Computed values

Crystal; Space group; System; Functional; Remark; Result; observed
ordered NbS₁.₅Se₀.₅; #156; -; MS2; -; calculated band gap 0.00 eV; -
Pb6 Se1 Te5; #164; +2% [112̄0] uniaxial strain; LAK; doubtful; mean electron mass 0.19 m_e; -
Cl6 Nb1 Rb2; #225; -; PET-OMAD-S (machine-learned potential); -; energy of formation -1.67 eV/atom; formation enthalpy = -1619 kJ/mol
S2 Sn1; -; two-dimensional structure; LDA; -; mean in-plane Young's modulus of the sheet 77.01 N/m; -
Al1 Cl4 Li1; #112; -; PBE; without LO-TO splitting; top optical phonon 488 cm-1; Al1 Cl4 Li1 (orthorhombic oP12, defect wurtz-stannite type, Pmn21): highest zone-centre phonon = 523 cm⁻¹ (powder, FT-Raman)
ordered Ge₀.₅Si₀.₅O₂; #5; +1.6% isotropic strain within the (001) plane; PBE0@PBE; -; calculated band gap 7.03 eV; -
S3 Se3 Sn2 V1; #156; -; r²SCAN; -; "density of states within about 0.2 eV of the Fermi level 0.254 states/eV per atom; spin polarisation near the Fermi level 77.98 %; largest spin moment on one atom 1.452 μB"; -
ordered SrTe₀.₇₅Se₀.₂₅; #221; -; PBEsol; -; "density 4.863 g/cm³; mean distance to the nearest neighbour 3.261 Å; lattice constant a 6.522 Å; mean distance from the Sr site to its 6 nearest neighbours 3.261 Å"; -